Simulation summary

Task: estimate the r²SCAN+rVV10 result for the silver cadmium tin sulfide Ag2CdSnS4 (I-4).
Answer: V/N 24.2 Å³/atom

Task: estimate the r²SCAN+rVV10 result for the cesium scandium hafnium telluride CsSc16Hf6Te36 (P2/m).
Answer: V/N 33.3 Å³/atom

Task: estimate the r²SCAN+U result for La4GeV3O16 (C222).
Answer: V/N 15.3 Å³/atom

Task: estimate the r²SCAN result for CaTa2O6 (P42/mnm).
Answer: V/N 12.6 Å³/atom
As measured, CaTa2O6 (Pnma) has a volume of 12.41 Å³/atom (diffraction).

Task: estimate the r²SCAN result for Au (Im-3m).
Answer: V/N 17.6 Å³/atom
Measurements on Au (Fm-3m) find a volume of 16.96 Å³/atom (diffraction).

Q: What does r²SCAN+U give for Ba3CaLa2Fe6O16 (P4mm)?
A: The V/N is 13.1 Å³/atom.

Task: estimate the r²SCAN result for CoV(BO3)2 (R-3).
Answer: V/N 8.8 Å³/atom

Task: estimate the r²SCAN+rVV10 result for the potassium yttrium tin sulfide K2Y4Sn2S11 (P4/ncc).
Answer: V/N 27.2 Å³/atom

Q: What does r²SCAN give for CaAgSF (Pccm)?
A: The V/N is 17.3 Å³/atom.

Task: estimate the r²SCAN result for intermetallic YNiGa (Pnma).
Answer: V/N 17.8 Å³/atom

Task: estimate the r²SCAN result for intermetallic Fe2ReIn (Cmcm).
Answer: V/N 16.1 Å³/atom

Task: estimate the r²SCAN result for the molybdenum zinc gallium nitride Mo6Zn3GaN2 (R32).
Answer: V/N 13.0 Å³/atom